NiTe2 [Pnnm] by WC -> mean density of states in a window of roughly ±0.2 eV centred on EF 0.580 states/eV per atom
strontium magnesium sulfide SrMg4S5 [C2/m, No. 12] by HSE06 -> calculated electronic band gap 4.12 eV
Ta3Nb3CN2 [P3m1, No. 156] by PET-OMAD-S (machine-learned potential) -> mean atomic volume 13.4 Å^3/atom
carbon dioxide (CO2) [Pnma, No. 62], under 1 GPa by r2SCAN+D3(BJ) -> calculated direct band gap 7.482 eV
SnGe3S8 [P1] by PBEsol -> mean atomic volume 25.0 Å^3/atom
Co2CuAl [I4/mmm] by r2SCAN -> magnetic moment per atom 0.73 Bohr magnetons per atom
VF2Cl2 [P2/c, No. 13], under 4.5 GPa by optB86b-vdW -> mean density of states in a window of roughly ±0.2 eV centred on EF 0.648 states/eV per atom, spin polarization around the Fermi energy 100 %, max. atomic spin moment ms 1.029 μ_B
bismuth gallium oxide BiGaO3 [Cm, No. 8], under 3 GPa by r2SCAN+D3(BJ)-ATM -> mean atomic volume 12.5 Å^3/atom
Ba2Y2AsP [Imma, No. 74] by r2SCAN -> calculated electronic band gap 0.00 eV
Ra2ZnSO6 [Fm-3m, No. 225] by revTPSS (remark: doubtful: it includes the strain energy of another functional's geometry) -> ΔHf -1.63 eV atom⁻¹
V4Cr intermetallic [R-3m, No. 166] by LDA -> lowest zone-centre optic mode frequency (negative when imaginary) 225.3 1/cm
Ti6CN5 [P-3m1] by HSE06 -> calculated electronic band gap 0.00 eV
NiAl4Ga [P4/mmm], on the lattice of NiAl4Si by LAK -> mean density of states in a window of roughly ±0.2 eV centred on EF 0.223 states/eV per atom
HfZr2N [C2], +1% uniaxial strain along [100] by PBEsol -> mean atomic volume 17.6 Å^3/atom
Hg4Se3Te [R3m, No. 160], under biaxial strain of -2.4% in the (11-20) plane by PET-MAD-S 1.6 (machine-learned potential) -> lowest zone-centre optic mode frequency (negative when imaginary) 11.87 1/cm
ceria (cerium(IV) oxide) [Fm-3m, No. 225], uniaxially strained by -0.75% along [001] by WC -> calculated direct band gap 2.037 eV; vs expt.: unstrained CeO2 (cubic fluorite, Fm-3m): smallest direct gap = 3.27 eV (powder, UV-vis absorption)